Simulation summary

| formula | space group | system | functional | remark | result | experiment |
|---|---|---|---|---|---|---|
| SrCaCoP$_{2}$O$_{8}$ | #2 | - | r2SCAN+U | - | E$_{f}$ -2.83 eV atom⁻¹ | - |
| Ho$_{2}$Ge$_{2}$O$_{7}$ pyrogermanate | - | - | DFT (r2SCAN) | - | E$_{f}$ -2.88 eV atom⁻¹ | - |
| Co$_{2}$MgLa$_{6}$(101) | #71 | no spin | DFT (r2SCAN) | - | electron work function 2.93 eV | - |
| ThC2 | I4/mmm | (100) surface | r2SCAN+rVV10 | - | electron work function 2.26 eV | ThC2 (C2/c): work function = 3.5 eV (thermionic) |
| defect chalcopyrite Ga$_{2}$CdS$_{4}$ | #82 | - | hybrid DFT (HSE06) | - | atomic volume 23.1 A^3/atom | volume = 22.37 Å³/atom (diffraction) |
| K2LiAlP2 | Ibam | - | DD-r2SCANH | - | DD-r²SCANH E$_{g}$(min. direct) − E$_{g}$(fundamental) 0.37 eV | - |
| MoPtNbS$_{7}$(20-3) | #12 | - | r2SCAN+D4 | - | γ$_{surf}$ 0.43 J/m² | - |
| Ni$_{3}$SrB | #74 | - | r2SCAN+rVV10 | - | magnetic moment 0.00 μB per atom | - |
| Co3PbSn5 | C2/m | (310) surface | DFT (r2SCAN) | - | γ$_{surf}$ 0.89 J/m² | - |
| Ti$_{4}$CsS$_{8}$ | #166 | - | DFT (r2SCAN) | - | E$_{f}$ -1.61 eV atom⁻¹ | - |
| TaBa$_{2}$Li$_{3}$N$_{4}$ | #15 | - | DFT (r2SCAN) | - | calculated density 5.73 g/cm^3; ΔE vs. competing phases -9 meV per atom; cohesive energy E$_{c}$ 4.62 eV atom⁻¹ | - |
| Bi$_{8}$Pd$_{4}$Ca$_{3}$ | #55 | O interstitial defect (O$_{i}$) | r2SCAN+rVV10 | - | O binding energy (one added atom) 2.24 eV; volume change on inserting one O atom 10.1 Å³; Δμ$_{tot}$ of the cell upon incorporation of a single O atom 0.00 μB | - |
| MoW$_{2}$(001) | #69 | slab: large | RPBE | - | adsorption energy of atomic fluorine at the GGA-RPBE level -1.08 eV | - |
| TaScC | #164 | - | r2SCAN+rVV10 | - | calculated density 8.62 g/cm^3; ΔE vs. competing phases 8 meV per atom; cohesive energy E$_{c}$ 7.40 eV atom⁻¹; density of states at the Fermi energy 0.35 per eV per atom | - |
| AlYCaO$_{4}$ | #63 | - | DFT (r2SCAN) | - | B$_{0}$ 178 GPa | - |
| Sc6SiS4 | C2/m | - | DFT (r2SCAN) | - | atomic volume 19.3 A^3/atom | - |
| ScTlTe$_{2}$ | #166 | - | DFT (r2SCAN) | - | calculated energy band gap 0.31 eV | - |
| Al$_{3}$Ca$_{2}$Si(0001) | #166 | - | DFT (r2SCAN) | on (0001), N next to Ca, H to Ca and Si | dissociation barrier of adsorbed NH$_{3}$ (r2SCAN) 1.01 eV; DFT-r2SCAN reaction barrier for NH$_{3}$ dissociation starting from the free molecule and clean surface 0.15 eV; r2SCAN TS energy for NH$_{3}$ dissociation relative to the gas-phase molecule and clean surface 0.146 eV | - |
| AuGe$_{4}$ | #68 | - | DFT (r2SCAN) | - | magnetic moment 0.00 μB per atom | - |
| CrSiSe3 | R-3 | - | r2SCAN+rVV10 | - | magnetic moment 0.00 μB per atom | - |
| Ni$_{5}$Fe$_{7}$(061) | #65 | - | DFT (r2SCAN) | - | electron work function 4.90 eV | - |
| FeBi$_{16}$Ge$_{16}$Te$_{47}$ | #1 | - | r2SCAN+rVV10 | - | modulus of elasticity in shear 12 GPa; modulus of elasticity in tension 32 GPa | - |
| double perovskite RuGdSr$_{2}$O$_{6}$ | - | neutral O-site vacancy (V$_{O}$) | DFT (r2SCAN) | - | vacancy-induced change in total magnetic moment 1.1 μB | - |
| ordered Mg$_{0.0625}$Zn$_{0.9375}$VO$_{3}$ | #1 | - | r2SCAN+U | - | E$_{f}$ -2.18 eV atom⁻¹ | - |